compound; symmetry; system; functional; remark; result; experimental value
rhombohedral ScIn2GaO6; R3; +1% [1-100] uniaxial strain; SevenNet-l3i5+D3(BJ) (machine-learned potential); -; V/N 11.9 Å³/atom; -
CaAs2O6; P-31m; -; PBE+D3(BJ); -; conduction-band effective mass 0.46 mₑ; -
monoclinic HfZrTa2O8; Pm; -; SevenNet-0 (machine-learned potential); -; V/N 11.6 Å³/atom; -
monoclinic CoTeO3F; P2_1/c; -; PBE+U; -; maximum site-projected spin moment 3.100 μB; -
MoSTe; -; 2D form, biaxial in-plane strain ε = -1.5%; DFT-PBEsol; doubtful; E_vac − E_VBM 4.59 eV; -
BN; -; 2D form; PBEsol0; -; CBM depth below vacuum 0.65 eV; -
rhombohedral AuGaTe2; R-3m; -; DFT-PBE; -; "density 8.706 g cm⁻³; ⟨dNN⟩ 2.916 Å; lattice constant a 4.143 Å; c 20.09 Å; avg. NN distance at the Au site (6 neighbors) 2.912 Å"; -
LiBiO3; R-3c; at 2.5 GPa; DFT (r2SCAN); -; conduction-band effective mass 0.56 mₑ; -
ZrO2; I4/m; -; r2SCAN+SOC; -; calculated minimum direct band gap 4.757 eV; ZrO2 (monoclinic, P21/c): smallest direct gap = 5.3 eV (electron energy loss spectroscopy)
trigonal AuPdSn2; P-3m1; cell parameters taken from AuInSn2; DFT (LDA); -; "⟨dNN⟩ 2.899 Å; avg. NN distance at the Pd site (8 neighbors) 2.899 Å"; -
orthorhombic GeSiO4; Cmmm; -; DFT-PBEsol; -; V/N 8.6 Å³/atom; -
rhombohedral Fe3Co2Pd2; R3m; -1.2% [0001] uniaxial strain; DFT (LDA); -; ⟨ε⊥⟩ 0.401 %; -
monoclinic InGaAsSb; Pm; -4.5% biaxial strain parallel to (010); DFT-PBEsol; -; V/N 26.9 Å³/atom; -
rhombohedral AgCrS2; R3m; +1% biaxial strain parallel to (0001); PBE+U; -; V/N 19.3 Å³/atom; unstrained AgCrS2 (R3m): volume = 17.93 Å³/atom (4 K, diffraction)
YSc2In3N6; C2/m; -; PET-OMAD-S (machine-learned potential); -; ΔHf -0.87 eV/atom; -
tetragonal Hf2ZrTiS8; P-42m; external pressure of 10 GPa; DFT (LDA); doubtful; directional harmonic mean hole mass ⟨1/mh*⟩⁻¹ 0.765 mₑ; -
NbWSe4; -; sheet; DFT-PBEsol; -; work function Φ 5.39 eV; -
BaSrCr2O6; Fm-3m; +3% biaxial strain in the (001) plane; DFT-PBE; -; near-Fermi-level density of states (DOS, window half-width ≈ 0.2 eV) 0.738 states/eV per atom; -
NaHg4As3; P4/mmm; -; PBE+D3(BJ); -; near-Fermi-level density of states (DOS, window half-width ≈ 0.2 eV) 0.301 states/eV per atom; -
rhombohedral InGa5N6; R3; +1.6% (11-20) biaxial strain, out-of-plane dimension fixed; DFT-PBE; -; calculated minimum direct band gap 0.961 eV; -
Pb2SnSe3; Fmmm; -; PET-OMAD-S (machine-learned potential); -; V/N 27.8 Å³/atom; -
trigonal HfPtSSe3; P3m1; -; PBE+D3(BJ); -; ΔHf -0.93 eV/atom; -
trigonal Ge2Pb3C3Sn2; P3m1; -; DFT (LDA); doubtful: it includes the strain energy of another functional's geometry; ΔHf 0.97 eV/atom; -
PdSb; F-43m; -; MACE-MPA-0 (machine-learned potential); -; structural energy difference relative to the P63/mmc form 377.0 meV per atom; -